When a substitutional O impurity at the N site (O(N)) in Ta₂CN [Cmc2₁] (site fraction 1/8) is calculated with r²SCAN-L, the density of states within about 0.4 eV of the Fermi level is 0.495 states/eV per atom. We ran r²SCAN-L on Sn₂BiSbS₅ [Cm] (remark: doubtful: the gap is so narrow that the bands may be crossed or inverted) and found that its calculated band gap is 0.12 eV. We ran HSE06 on VMoO₅ [Cm] (remark: doubtful: it includes the strain energy of another functional's geometry) and found that its formation energy is -2.06 eV per atom. We ran mBJ on Cl substituting for O (next to 2 Mg, 2 V and 2 Zn) in Mg6VZnO8 [P4/mmm] (6.25% Cl) (remark: doubtful: the moment doesn't fit the electron count, so bands are partly filled on this k-mesh) and found that its net spin moment of the cell is 5.756 μB and its largest spin moment on one atom is 2.556 μB. We ran PBEsol on a substitutional Pb impurity at the Sn site (Pb(Sn)) in Zn₂SnSe₄ [I4̄] (site fraction 1/5) and found that its substitution energy is 0.85 eV. When a substitutional C impurity at the N site (C(N)) (site 3 of 3) in Hf₃ZrN₃ [R3m] (site fraction 1/12) is calculated with HSE06, the density of states within about 0.4 eV of the Fermi level is 0.364 states/eV per atom. When a neutral Sr vacancy (site 1 of 2) in Sr3FeCu2O9 [P-3] (45-atom cell, from the pure elements) is calculated with HSE06 (remark: doubtful: it includes the strain energy of another functional's geometry), the formation energy is 10.68 eV. We ran PBEsol on Cd₂Zn₂TeS₃ [Cm] and found that its volume is 24.0 Å³ per atom. We ran PET-OMat-S (machine-learned potential) on Ni₂SeTe₂ [P1̄] (remark: without LO-TO splitting) and found that its highest zone-center phonon is 234 cm⁻¹. When BaSr₃Cu₂O₆ [C2] is calculated with MACE-MPA-0 (machine-learned potential), the volume is 15.6 Å³ per atom. When undoped BaZrO3 (Pm-3m) is measured, the band gap is 5.1 eV (powder, UV-vis diffuse reflectance). We ran DSH on Ta substituting for Zr in BaZrO3 [R-3c] (1 in 6) and found that its calculated widest gap near the Fermi level is 4.950 eV and its calculated gap between filled and empty levels is 0.000 eV. We ran r2SCAN on the (101̄1) facet of V₂WMo₂ [R3̄m] (7.2 Å thick) and found that its mean distance to the nearest neighbour is 2.523 Å, its distance between the film's outermost nuclei is 6.141 Å and its shortest distance between two atoms is 2.491 Å.